Compound  Space group  Case  Functional  Remark  Result  lab value
Na₃AuTe₂  I4₁32  uniaxial [111] strain of +1.2%  r2SCAN meta-GGA  -  calculated Eg (direct) 2.586 eV  -
PdCo2PtGe2  Amm2  at 1.5 GPa  HSE12s  -  density of electronic states g(E) within roughly 0.4 eV on either side of the Fermi level 0.238 states/eV per atom; largest atomic spin magnetic moment 1.899 Bohr magnetons  -
Fe5In2Si  Fmmm  on the lattice of Fe5Al2Si  HSE06 hybrid DFT  -  calculated band gap 0.00 eV  -
FePd4  I4/m  spins up-up-down  DFT (PBEsol)  -  net magnetization 0.28 μ_B/atom  -
PuCo₂  Fd3̄m  -  optPBE-vdW  doubtful  atomic volume 13.3 Å³/atom  volume = 14.55 Å³/atom (diffraction)
C₄Cl₃CoO₄Si  R3  -  vdW-DF-C09  -  calculated band gap 3.65 eV  -
LaPdZn₂Si  Imm2  -  PET-OMAD-S (machine-learned potential)  doubtful: it relaxed to a cell whose proportions differ from the given one's by over 8%  Hill shear modulus 33.43 GPa; E_Hill 89.68 GPa; νH 0.341; longitudinal wave speed cL in a polycrystal 4.334 km s⁻¹; polycrystalline shear wave velocity 2.128 km s⁻¹; elastic-constant Debye temperature TD 270.6 K  -
CoAg4Cu3  P3m1  +0.75% biaxial strain in the (10-10) plane  EAM (force field)  -  atomic volume 14.8 Å³/atom  -
In₄SrAs₂  R3̄m  at the lattice parameters of Li₄SrAs₂  r2SCAN meta-GGA  -  density of electronic states g(E) within roughly 0.2 eV on either side of the Fermi level 0.573 states/eV per atom  -
C2As2F12N2Te4  P21/c  -  rev-vdW-DF2  doubtful  electron band mass 2.47 m0  -
InGa₅Al₂As₈  C2  at 1.5 gigapascals  GLLB-SC  -  electron band mass 0.08 m0  -
TiRuFeGe  F-43m  -  r2SCAN meta-GGA  doubtful  electron band mass 1.28 m0  -
NaLi2AcP2  P-3m1  +1.6% uniaxial strain along [0001]  r2SCAN meta-GGA  -  energy at which optical absorption first reaches 10 per micrometre 1.818 eV; reflectance at 589 nm 32.05 %; n at 589 nm 3.434; k (589 nm) 0.745; n at 193 nm 1.338; k (193 nm) 2.418  -
HfAgZn2  Fm-3m  on the lattice of LaAgZn2  v2-sregTM  -  density of electronic states g(E) within roughly 0.2 eV on either side of the Fermi level 0.523 states/eV per atom; mean Fermi velocity ⟨vF⟩ 5.297 10⁵ m/s  -
Ti₄S₃SeTe₄  P3m1  at the lattice parameters of Mo₄S₃SeTe₄  HSE06 hybrid DFT  -  calculated band gap 0.00 eV  -
LaAgAuGa₂  P4/nmm  -  HSEsol  without LO-TO splitting  ω_max(Γ) 214 cm⁻¹  -
Sn₂ZrGe₃Se₁₂  P1  -  MACE-MPA-0 (machine-learned potential)  -  ΔHf -0.38 eV atom⁻¹  -
MgLuCu₂  Cmcm  -  HSE06 hybrid DFT  -  density of electronic states g(E) within roughly 0.2 eV on either side of the Fermi level 0.438 states/eV per atom; E − E(Fm3̄m) 43.99 meV atom⁻¹  -
tetragonal strontium titanium oxide  I4/mcm  (001)-plane biaxial strain: -1%  DFT-LDA  -  total energy per atom referenced to zero strain 2.665 meV atom⁻¹; mean in-plane stress σ∥ (positive = tensile) -3.710 GPa  -
TiTa₂SnS₈  P2/m  at the lattice parameters of TiTa₂VS₈  r²SCAN+D3(BJ)  -  average nearest-neighbor distance 2.437 Å; average of the 6 shortest interatomic distances from the Sn site 2.510 Å  -
LaCoGe  P4/nmm  -1.5% biaxial strain in the (001) plane  rVV10  -  atomic volume 20.8 Å³/atom  unstrained LaCoGe (P4/nmm): volume = 20.60 Å³/atom (diffraction)
Hg₅ZnSe₅Te  P3  -  r2SCAN meta-GGA  -  atomic volume 29.3 Å³/atom  -
Cr₂Co₃Sn₂  R3m  (0001)-plane biaxial strain: -1%  DFT (PBEsol)  -  atomic volume 13.8 Å³/atom  -
Hf₂Co₃Si₄  P3̄m1  -  r2SCAN meta-GGA  -  reflectance at 589 nm 43.61 %; n at 589 nm 3.179; k (589 nm) 2.255; n at 193 nm 2.031; k (193 nm) 2.976  -
Ga₃Al₂P₄Sb  R3m  -  SevenNet-0 (machine-learned potential)  -  Hill shear modulus 25.49 GPa; E_Hill 68.02 GPa; elastic tensor component C11 108.2 GPa; elastic tensor component C12 51.50 GPa; elastic tensor component C13 45.47 GPa; elastic tensor component C33 114.6 GPa  -
KGaSe₂  I4̄2d  -  DFT-LDA  -  ΔHf -0.91 eV atom⁻¹  -
GdS2  P21/c  -  r2SCAN meta-GGA  doubtful: it includes the strain energy of another functional's geometry  ΔHf -1.97 eV atom⁻¹  -
CdAg3  Pm-3m  -  r2SCAN meta-GGA  -  atomic volume 18.0 Å³/atom  -
SrIrRhO₆  P312  -  TASK  -  net magnetization 0.23 μ_B/atom  -
Fe₃CoMnNi  P4mm  (001)-plane biaxial strain: -0.8%  PET-OMat-S (machine-learned potential)  -  total energy per atom referenced to zero strain 0.466 meV atom⁻¹; mean in-plane stress σ∥ (positive = tensile) -0.795 GPa  -
stannite-type Cu₂HgSnSe₄  -  under biaxial strain of +2% in the (001) plane, other dimensions fixed  AM05  -  total energy per atom referenced to zero strain 7.358 meV atom⁻¹; mean in-plane stress σ∥ (positive = tensile) 2.235 GPa  -
CuC2N3  Pnma  at 12 GPa  DFT (PBEsol)  -  atomic volume 9.5 Å³/atom  -